DFT results

Crystal & Space group & Case & observed & Functional & Average volume per atom [Å3/atom] \\
\hline
TaNb2Mn3 & I4/mmm & I4/mmm order with 56% unlike pairs & - & MACE-MPA-0 (machine-learned potential) & 14.4 \\
Ba$_{2}$TiPbO$_{6}$ & P4/mmm & - & - & MACE-MPA-0 (machine-learned potential) & 14.8 \\
TlGaSeTe & R3m & - & - & PET-OMAD-S+D3(BJ) (machine-learned potential) & 28.0 \\
NaH$_{6}$PO$_{6}$ & P2$_{1}$2$_{1}$2$_{1}$ & at 5 gigapascals & NaH6PO6 (P212121) at ambient pressure: volume = 9.77 Å³/atom (diffraction) & PBEsol & 8.2 \\
LuPdAl & Pnma & +1.5% uniaxial deformation along [001] & - & PBEsol & 18.6 \\
CuBSSe & Cc & at 8 gigapascals & - & HSE06 & 14.5 \\
ordered AlAs$_{0.375}$Sb$_{0.625}$ & R3m & ordered, space group R3m, 12% unlike pairs & - & PBEsol & 26.9 \\
fcc Ar & Fm$\bar{3}$m & - & - & r2SCAN+D3(BJ) & 37.1 \\